## RhSr6Sb2, (10-10) thin film, film thickness ~8 Å, plane indexed on the ordered lattice, Na replacing the outermost Sr atoms
GGA-PBEsol results
⟨d_NN⟩: 3.036 angstrom
out-of-plane distance between the outermost atoms: 6.925 angstrom
nearest-neighbor distance between a substituted site and the rest of the film: 2.922 angstrom

## FeCoGa (space group I4mm)
MACE-MPA-0 (machine-learned potential) results
bulk elastic modulus: 157 GPa

## Fr4ClBr3 (space group Pm-3m), Te substituting for Br, 1 in 12
DD-r2SCANH results
remark: doubtful
calculated widest DOS gap near the Fermi level E_F: 3.313 eV

## ZnCuAgY3Mg3 (space group P-6, No. 174), neutral zinc self-interstitial, 27 atoms per supercell
DFT-LDA results
remark: doubtful: a label or description may not fit the structure that was computed
density of states within about 0.4 eV of the Fermi energy: 0.762 states/eV per atom

## CuSnBaSe3, (001) thin film, film thickness ~9 Å, plane indexed on the ordered lattice, Te replacing the outermost Se atoms
MS-B86bl results
density of states within about 0.2 eV of the Fermi energy: 0.287 states/eV per atom

## (010) Co3IrRu surface (space group Imm2, No. 44), slab thickness = 3.5 Å
HISS results
density of states within about 0.2 eV of the Fermi energy: 0.271 states/eV per atom
spin polarization near E_F: 8.69 %
maximum site-projected spin moment: 2.388 μ_B

## Ga2CuSc2 (space group P4/mbm, No. 127)
r2SCAN+rVV10 results
density of states within about 0.4 eV of the Fermi energy: 0.586 states/eV per atom

## InAu4 (space group C2/m, No. 12), neutral krypton interstitial, In-rich limit, 30-atom supercell
GGA-PBEsol results
E_form: 6.3 eV

## (110) ordered InAs0.5Sb0.5 surface (space group I-42d, No. 122), slab thickness = 6.7 Å
HSE results
calculated direct band gap: 1.102 eV
experiment: InAs0.5Sb0.5 (alloy, zinc blende, F-43m): band gap 0.11 eV (film, 5 K, magneto-infrared transmission)

## (100) MoSi2-type AlAu2 surface (space group I4/mmm, No. 139), slab thickness = 8.3 Å
r2SCAN+SOC results
density of states within about 0.2 eV of the Fermi energy: 0.293 states/eV per atom

## (111) IrK2Br6 surface (space group Fm-3m, No. 225), slab thickness = 17.6 Å
r²SCAN results
density of states within about 0.2 eV of the Fermi energy: 0.965 states/eV per atom

## vysotskite (PdS)
r²SCAN results
V/N: 17 Å^3/atom
experiment: volume 17.08 Å³/atom (diffraction)

## CuTa2O6 (space group P-1), (001) surface, 17.8 Å film
HSE results
remark: not the ground state
maximum site-projected spin moment: 0.781 μ_B

## WMo2Si6 (space group Fmmm), (001) surface, 13.6 Å film
HSE12+SOC results
calculated band gap E_g: 0.0 eV

## Ta5C2N3 (space group Cm, No. 8), niobium substitutional on tantalum (site 5 of 5), substitution level 1/15
vdW-DF-cx results
remark: doubtful: it includes the strain energy of another functional's geometry
substitution energy: 0.0 eV

## Ni3Ca2P4 (space group P-4m2, No. 115), neutral nickel-on-phosphorus antisite defect (5-fold site), 36 atoms per supercell
r²SCAN results
density of states within about 0.4 eV of the Fermi energy: 0.526 states/eV per atom

## (11-20) Zn2IrSr surface (space group R-3m, No. 166), slab thickness = 6.4 Å
GGA-PBEsol results
remark: doubtful: the cell's symmetry or starting geometry may have kept it from a lower structure
E_vac − E_F: 3.7 eV

## Ti4Si2CN (space group P-3m1), Ge substituting for Si, 1 in 8
r2SCAN+D3(BJ) results
substitution energy: 0.0 eV

## Sn2Ca, (10-10) thin film, approximately 12 Å thick, with Pb on the outermost Sn sites
GGA-PBEsol results
remark: doubtful
E_vac − E_F: 4.1 eV

## delafossite CoPdO2 (space group R-3m, No. 166), yttrium substitutional on palladium, substitution level 1/7
HSE results
substitution energy: -3.7 eV

## In2Hf6S (space group Fm-3m, No. 225)
HISS results
remark: doubtful: the gap is so narrow that the bands may be inverted
hole effective mass (harmonic mean over directions): 0.495 m_e

## ordered CdSe0.25S0.75 (space group P-43m, No. 215)
DFT-LDA results
birefringence (n_e − n_o): 0.000

## AlInSe3, neutral selenium vacancy (next to 1 Al) in a sheet, 45 atoms per supercell
HSE results
remark: doubtful
electron affinity: 4.5 eV

## Na2TlNbO4 (space group I-42m), (100) surface, 8.8 Å film
HSE results
ionization potential (IP): 6.8 eV

## (10-10) Ga2ZnPd2Y surface (space group P-3m1, No. 164), slab thickness = 11.0 Å
r2SCAN+SOC results
remark: doubtful: it includes the strain energy of another functional's geometry
γ_surf: 1.6 J/m2

## SnNi2O4 (space group Fd-3m, No. 227)
HSE results
net magnetic moment μ: 0.6 μ_B/atom

## IrCo7 (space group Fm-3m), Ni substituting for Co (next to 12 Co), 1 in 28
GGA-PBEsol results
substitution energy: -0.1 eV

## PbSnGeBr6 (space group P312, No. 149)
vdW-DF3-opt1 results
heat of formation: -1.0 eV/atom

## CdZnMg4O6 (space group C2, No. 5)
GGA-PBEsol results
average high-frequency dielectric constant: 4.001
mean long-wavelength refractive index: 2.000

## ordered Sn0.5Ge0.4375Si0.0625 (space group P1, No. 1), aluminum substitutional on tin (site 3 of 8), substitution level 1/16
SevenNet-l3i5 (machine-learned potential) results
substitution energy: -0.2 eV

## AlRu3NbTi (space group Amm2, No. 38)
PET-MAD-S 1.6 (machine-learned potential) results
Voigt–Reuss–Hill shear modulus: 109.4 GPa
modulus of elasticity (Hill average): 276.4 GPa
Poisson's ratio (Hill): 0.264
polycrystalline longitudinal sound velocity: 6.194 km/s
transverse elastic wave velocity in the polycrystal: 3.509 km/s
Debye temperature from elastic constants: 474.5 K

## (010) Ga2In2N3As surface (space group Cm, No. 8), slab thickness = 8.5 Å
rMS-RPBEl results
remark: doubtful: it includes the strain energy of another functional's geometry
γ_surf: 0.3 J/m2